{"compound": "chalcopyrite CuInS2", "space_group": "I-42d", "system": "(110) surface, 7.9 Å film", "method": "DFT-PBEsol", "CBM depth below vacuum [eV]": 4.34, "expt.": "CuInS2 (chalcopyrite, I-42d): electron affinity 4.04 eV"}
{"compound": "4H-SnSe2", "system": "2D sheet, 3-layer-thick film", "method": "PBE+D3(BJ)", "remark": "doubtful", "CBM depth below vacuum [eV]": 5.37, "expt.": "SnSe2 (P-3m1): electron affinity 5.18 eV (n-type)"}
{"compound": "rhombohedral InGaSe2", "space_group": "R3m", "system": "2D sheet, 4-layer-thick film", "method": "HSE06@PBE", "remark": "doubtful", "CBM depth below vacuum [eV]": 4.66}
{"compound": "2H-SnS2", "space_group": "P-3m1", "system": "2D sheet, 4-layer-thick film", "method": "DFT-r2SCAN", "CBM depth below vacuum [eV]": 5.16, "expt.": "SnS2 (P-3m1): electron affinity 4.16 eV (single crystal, 300 K, slight surface contamination, possible band bending, XPS and IPES)"}
{"compound": "2H-WTe2", "space_group": "P63/mmc", "system": "2D sheet, number of layers: 1", "method": "HSE06@PBE", "CBM depth below vacuum [eV]": 3.18}
{"compound": "rutile GeO2 (100) surface", "space_group": "P42/mnm", "system": "d_slab = 9.0 Å", "method": "PBEsol+D3(BJ)", "CBM depth below vacuum [eV]": 6.45}
{"compound": "trigonal Ge5Sn (11-20) surface", "space_group": "P3m1", "system": "slab thickness 4.1 Å, H-passivated", "method": "DFT-PBEsol", "CBM depth below vacuum [eV]": 3.23}
{"compound": "monoclinic YNbO4 (001) surface", "space_group": "P2/c", "system": "d_slab = 10.5 Å", "method": "AM05", "CBM depth below vacuum [eV]": 3.55}
{"compound": "trigonal BeCdHgSe3 (11-20) surface", "space_group": "P3m1", "system": "d_slab = 4.1 Å", "method": "DFT (LDA)", "CBM depth below vacuum [eV]": 4.01}
{"compound": "Cd2PbBr6", "system": "2D sheet", "method": "DFT-r2SCAN", "CBM depth below vacuum [eV]": 3.40}
{"compound": "zinc-blende BP (110) surface", "system": "d_slab = 19.2 Å", "method": "DFT-r2SCAN", "CBM depth below vacuum [eV]": 5.06}
{"compound": "rhombohedral Ga2Al3PSb4 (11-20) surface", "space_group": "R3m", "system": "d_slab = 4.2 Å", "method": "DFT-PBEsol", "CBM depth below vacuum [eV]": 3.76}
{"compound": "Ge2SeS", "system": "sheet", "method": "DFT-PBE", "CBM depth below vacuum [eV]": 3.17}
{"compound": "SnGe3", "space_group": "P-3m1", "system": "(10-10) surface, 7.2 Å film, hydrogen-capped", "method": "DFT-PBEsol", "CBM depth below vacuum [eV]": 3.81}
{"compound": "tetragonal YAgTe2 (100) surface", "space_group": "P-421m", "system": "d_slab = 6.9 Å", "method": "DFT (LDA)", "CBM depth below vacuum [eV]": 4.06}
{"compound": "monoclinic Ge2STe (010) surface", "space_group": "Cm", "system": "d_slab = 6.0 Å", "method": "HSE06@PBE", "CBM depth below vacuum [eV]": 3.98}
{"compound": "monoclinic BiSbSeTe2", "space_group": "P2/m", "system": "2D sheet, 2-layer-thick film", "method": "DFT-HSE06", "CBM depth below vacuum [eV]": 4.36}
{"compound": "alpha-Ga2O3 (0001) surface", "system": "d_slab = 9.1 Å", "method": "PBE0@PBE", "CBM depth below vacuum [eV]": 3.56, "expt.": "Ga2O3 (C2/m): electron affinity 4 eV"}
{"compound": "monoclinic InSe", "system": "2D sheet, 4-layer-thick film", "method": "DFT-r2SCAN", "CBM depth below vacuum [eV]": 3.99, "expt.": "InSe (layered, R3m): electron affinity 4.45 eV (few layers)"}
{"compound": "rhombohedral Cs2HF (11-20) surface", "space_group": "R-3m", "system": "d_slab = 6.5 Å", "method": "DFT-PBEsol", "CBM depth below vacuum [eV]": 0.76}
{"compound": "rhombohedral PbHgS2 (11-20) surface", "space_group": "R3m", "system": "d_slab = 4.1 Å", "method": "HSE06@PBE", "CBM depth below vacuum [eV]": 3.02}
{"compound": "Sb2Te3", "space_group": "R-3m", "system": "sheet, 2 layers", "method": "PBE+D3(BJ)", "CBM depth below vacuum [eV]": 4.24}
{"compound": "trigonal GaAlAsSb (11-20) surface", "space_group": "P3m1", "system": "d_slab = 8.4 Å", "method": "DFT-HSE06", "CBM depth below vacuum [eV]": 3.66}
{"compound": "wurtzite ZnS", "space_group": "P63mc", "system": "(10-10) surface, 6.7 Å film", "method": "DFT (LDA)", "CBM depth below vacuum [eV]": 4.11, "expt.": "ZnS (zincblende, F-43m): electron affinity 3.9 eV"}